| Compound | Space group | System | Functional | Result | lab value |
|---|---|---|---|---|---|
| Cu5Pd | C2/m | (010) biaxial strain, ε = +1.6% | PBE+SOC | electronic density of states near the Fermi level (within about 0.2 eV) 0.337 states/eV per atom | - |
| BaCPd2Te | P4mm | (001) biaxial strain, ε = -2% | PBEsol | electronic density of states near the Fermi level (within about 0.2 eV) 0.407 states/eV per atom; elastic strain energy 6.084 meV atom⁻¹; mean in-plane stress (negative in compression) -2.410 GPa | - |
| CN2Ti3 | Immm | - | LAK | electronic density of states near the Fermi level (within about 0.2 eV) 0.350 states/eV per atom | - |
| Co3GePdSi3 | Pm | - | r2SCAN | electronic density of states near the Fermi level (within about 0.2 eV) 0.270 states/eV per atom | - |
| C3Si2Ti | P3m1 | under 15 GPa pressure | PBEsol | electronic density of states near the Fermi level (within about 0.2 eV) 0.315 states/eV per atom | - |
| La2Sb | I4/mmm | (001) biaxial strain, ε = +2% | BLYP | electronic density of states near the Fermi level (within about 0.2 eV) 1.468 states/eV per atom | - |
| NiAs-type CuSn | - | - | r2SCAN | electronic density of states near the Fermi level (within about 0.2 eV) 0.299 states/eV per atom; mean Fermi velocity ⟨vF⟩ 11.73 10⁵ m/s | - |
| CuGaS2 | P4/mmm | -2.4% uniaxial strain parallel to [001] | LDA (VWN) | electronic density of states near the Fermi level (within about 0.2 eV) 0.363 states/eV per atom; mean Fermi velocity ⟨vF⟩ 7.158 10⁵ m/s | - |
| Hf2NbSi4Ti | Pm | - | r2SCAN+SOC | electronic density of states near the Fermi level (within about 0.2 eV) 0.391 states/eV per atom | - |
| Nb2S5 | I4/mmm | at 7.5 GPa | GFN1-xTB (tight binding) | electronic density of states near the Fermi level (within about 0.2 eV) 1.203 states/eV per atom | - |
| BiC2Nb | P6_3mc | - | PBE+D3(BJ) | electronic density of states near the Fermi level (within about 0.2 eV) 0.189 states/eV per atom | - |
| Al4Ni3Pt | R3 | +0.5% uniaxial strain parallel to [0001] | PBEsol | electronic density of states near the Fermi level (within about 0.2 eV) 0.258 states/eV per atom; elastic strain energy 0.188 meV atom⁻¹; uniaxial stress σ (positive in tension) 0.974 GPa | - |
| CdNi3O4 | Pm-3m | +0.5% uniaxial strain parallel to [111] | LDA | electronic density of states near the Fermi level (within about 0.2 eV) 0.836 states/eV per atom | - |
| Ni | Fm-3m | - | LDA | electronic density of states near the Fermi level (within about 0.2 eV) 1.669 states/eV per atom; mean Fermi velocity ⟨vF⟩ 2.840 10⁵ m/s; spin polarization P close to the Fermi level -78.96 %; largest local magnetic moment (spin contribution) 0.644 μB | ordered moment 0.62 μB (for Ni, neutron scattering) |
| NiTe | - | sheet, +1.2% biaxial strain in its plane | LDA | electronic density of states near the Fermi level (within about 0.2 eV) 0.928 states/eV per atom | - |
| Ta2TiVC4 | Pmmm | -1.6% biaxial strain in the (010) plane | PBEsol | electronic density of states near the Fermi level (within about 0.2 eV) 0.365 states/eV per atom; elastic strain energy 14.29 meV atom⁻¹; mean in-plane stress (negative in compression) -14.06 GPa | - |